DFT results

With r2SCAN meta-GGA, we obtain for Mn2Fe3Al3 (space group C2/m) a calculated band gap of 0.00 eV. Calculations on Mg4FeRh5 (space group P4/mmm) with r2SCAN meta-GGA yield a maximum atomic magnetic moment μ_max of 3.46 μB, a magnetisation μ_0M of 0.37 T, a magnitude of the spin polarization at the Fermi level of 3 % and a ferromagnetic stabilization energy relative to the lowest competing magnetic order of 17 meV per magnetic atom. With r2SCAN meta-GGA, we obtain for Nb3VB8 (space group P6/mmm) a shear modulus of elasticity of 215 GPa and a Young modulus of 518 GPa. With r2SCAN meta-GGA, we obtain for the (10-14) surface of BaHf(BO3)2 (space group R-3) a surface energy σ of 0.80 J/m^2. With r2SCAN meta-GGA, we obtain for Mg2HgIn2SnGe2P8 (space group P-4) a magnetic moment of 0.00 Bohr magnetons per atom. With r2SCAN meta-GGA, we obtain for BiSc2O2(001) surface (space group I4/mmm) a workfunction of 5.29 eV. With HSE06 hybrid DFT, we obtain for Ra4ZrTi2SnO12 (space group R-3m) a magnetic moment of 0.00 Bohr magnetons per atom. Calculations on MgZnAl2Sb2Te2 (space group Pmn21) with r²SCAN with the gap of HSE06, with independent particles yield a largest principal refractive index at 633 nm of 3.15. Calculations on Cu2Sc2Ge4O13 (space group P21/m) with Boltzmann equation in r²SCAN+U (remark: without scattering by spins) yield a lattice thermal conductivity anisotropy κ_max/κ_min at 300 K (r2SCAN+U, BTE) of 1.30, a lattice thermal conductivity along the least conductive direction at 300 K (BTE, r2SCAN+U) of 2.94 W/(m K) and a mean phonon thermal conductivity κ_ph at 300 K calculated using r2SCAN with a Hubbard U correction of 3.30 W/(m K). With r2SCAN meta-GGA, we obtain for Gd3YO6 (space group Ia-3) a mass per unit volume of 7.02 g/cm3, a decomposition energy (negative if stable) of 0 meV/atom and an E_coh of 7.08 eV/atom. Calculations on rhodium orthovanadate (RhVO4) (space group Pnc2) with r²SCANh yield an enthalpy of formation of -1.83 eV/atom. Calculations on SrVF5 (space group P21/c) with Boltzmann equation in r²SCAN+U yield a relative contribution of phonon coherences to the lattice thermal conductivity at 300 K (BTE, r2SCAN+U) of 48.00 % and a mean phonon Γ/ω (r2SCAN+U, 300 K) of 4.7 %. Calculations on BaPr2Se3 (space group P-3m1) with r²SCAN+rVV10 yield an enthalpy of formation of -2.21 eV/atom. With Eliashberg theory (on r²SCAN's linear response, with PBEsol's spin-orbit correction), we obtain for La3TiBi5 (space group P63/mcm) (spin-orbit: if heavy) a r2SCAN superconducting transition temperature from isotropic Eliashberg theory including any spin-orbit correction of 0.0 K, a superconducting transition temperature from anisotropic Eliashberg theory in r2SCAN, including any correction for spin-orbit coupling of 0.3 K, a r2SCAN e-ph coupling parameter λ (incl. SOC correction, if any) of 0.40, a logarithmic moment ω_log of the Eliashberg spectral function at the r2SCAN level, after any spin-orbit correction of 10.5 meV, a linear specific heat coefficient γ_el (r2SCAN, incl. any SOC correction) of 13.19 mJ/(mol K²) and a λ × mean-squared phonon energy of 65 meV². Calculations on Ca4In2Te5 (space group R-3m) (carriers: holes, per-atom: 0.05) with r2SCAN meta-GGA yield a r2SCAN superconducting transition temperature at a doping of 0.05 holes per atom of 0.0 K, a superconducting T_c from an anisotropic r2SCAN calculation at a hole concentration of 0.05 per atom of 0.0 K, a λ (r2SCAN, 0.05 holes/atom) of 0.31 and an Allen–Dynes log-average phonon frequency (0.05 holes/atom, r2SCAN) of 7.5 meV. With DD-RSH-CAM with spin-orbit coupling, we obtain for Bi4As4O11S (space group P-1) a calculated band gap of 1.69 eV. Calculations on AgGeSbSe3 (space group P21/c) with r2SCAN meta-GGA yield a mass per unit volume of 5.67 g/cm3, a decomposition energy (negative if stable) of 53 meV/atom and an E_coh of 3.01 eV/atom. With r2SCAN meta-GGA, we obtain for Zr4CN3 (space group P63/mmc) a minimum eigenvalue of the electron-phonon resistivity tensor ρ_e-ph at 300 K of 14.68 μΩ·cm, a maximum-to-minimum directional resistivity ratio of 3.04, a r2SCAN electron-phonon resistivity at 77 K in the Ziman approximation of 1.77 μΩ·cm, a phonon-limited temperature coefficient of resistivity α (r2SCAN, 300 K) of 0.456 % per K, a r2SCAN Drude scattering time τ at 300 K of 9.0 fs and a Drude plasma frequency calculated with r2SCAN of 4.52 eV. With r²SCAN with the coupling to phonons, we obtain for HfTaNb2C3N (space group P4/mmm) a linear specific heat coefficient at the r2SCAN level of 14.67 mJ/(mol K²). Experimentally, ZrTiO4 (alloy, Pbcn) has a band gap of 3.65 eV (diffuse reflectance at room temperature). With DD-r²SCANH with spin-orbit coupling, we obtain for zirconium titanate (ZrTiO4) (space group I41/a) a calculated band gap of 5.32 eV. With r²SCAN+rVV10, we obtain for Ta5Sn2Ge (space group I4/mcm) a magnetic moment of 0.00 Bohr magnetons per atom. With r2SCAN meta-GGA, we obtain for Hf3Ti2GeB8 (space group P-6m2) a lowest principal value of ρ_e-ph at 300 K from the r2SCAN functional of 13.89 μΩ·cm, a ratio of the largest to the smallest principal resistivity calculated with r2SCAN of 1.86, a r2SCAN electron-phonon resistivity at 77 K in the Ziman approximation of 2.39 μΩ·cm, a phonon-limited temperature coefficient of resistivity α (r2SCAN, 300 K) of 0.401 % per K, a r2SCAN Drude scattering time τ at 300 K of 19.5 fs and a Drude plasma frequency calculated with r2SCAN of 3.91 eV. Calculations on Ca4GaSn3 (space group Pmm2) with r2SCAN meta-GGA yield an average volume per atom of 29.4 Å³ per atom. With DD-r²SCANH with spin-orbit coupling, we obtain for AgCuHgZnBr6 (space group C2) a calculated band gap of 2.73 eV.